GGA-PBEsol run on AlInGa2S6 (R3), +1.8% shear strain between [0001] and [1-100] finished: mean distance to the nearest neighbour = 2.392 Å, shortest distance from Ga to its first shell of neighbours = 2.368 Å, longest distance from Ga to its first shell of neighbours = 2.645 Å
LDA run on ordered GeS0.5Se0.5, two-dimensional structure, in-plane εxx = εyy = +2% finished: lowest optical phonon at the zone centre (negative if imaginary) = 74.30 cm⁻¹
GGA-PBE run on GdVO4 (I41/amd), +2% biaxial strain in the (110) plane finished: strain normal to the (110) plane = -2.724 %
GGA-PBE run on PbSnSTe (R3m), at 2 GPa finished: change in volume = -4.598 %
LDA run on LuTaO4 (I-4m2) finished: hole mass (harmonic mean over directions) = 2.542 m_e
r²SCAN run on Ti2NbN3 (C2/m), C2/m order with 50% unlike pairs finished: density of states within about 0.4 eV of the Fermi level = 0.431 states/eV per atom
GGA-PBEsol run on TiMoAlC (P-3m1), +2% biaxial strain in the (0001) plane finished: strain normal to the (0001) plane = -1.314 %
LDA run on NbN (niobium(III) nitride) (P-62m) finished: volume = 11.1 Å³ per atom [experiment: NbN (Fm-3m): volume 10.52 Å³/atom (diffraction)]
GGA-PBEsol run on cubic perovskite ScLaO3 (Pm-3m), with the lattice vectors of ScInO3 finished: computed smallest direct gap = 2.731 eV [experiment: unstrained ScLaO3 (Pnma): band gap 6.0 eV (onset of optical conductivity)]
GGA-PBEsol run on ordered Sn0.25Si0.75 (R3m), under uniaxial strain of +0.5% in the [11-20] direction finished: lowest optical phonon at the zone centre (negative if imaginary) = 72.96 cm⁻¹
r²SCAN run on rhombohedral elemental antimony (R-3m), under uniaxial strain of -0.75% in the [1-100] direction (remark: doubtful) finished: density of states within about 0.2 eV of the Fermi level = 0.061 states/eV per atom
r2SCAN+rVV10 run on Ba2LaAu3O6 (P4/mmm) (remark: doubtful) finished: density of states within about 0.4 eV of the Fermi level = 0.089 states/eV per atom
GGA-PBEsol run on Sr2PbTiO6 (I4/m) finished: volume = 13.1 Å³ per atom
r²SCAN run on YScB2N4 (Cm) finished: mean distance from the B site to its first shell of neighbours = 2.028 Å
GGA-PBE run on ordered Si0.1875Ge0.8125 (P3m1) finished: density = 4.623 g/cm³, mean distance to the nearest neighbour = 2.451 Å, lattice constant a = 4.020 Å, lattice constant c = 26.39 Å, mean distance from the Si site to its 4 nearest neighbours = 2.444 Å
optB88-vdW run on ordered Ta0.5Nb0.5S2 (P-3m1), under uniaxial strain of -1.2% in the [1-100] direction finished: density of states within about 0.4 eV of the Fermi level = 0.467 states/eV per atom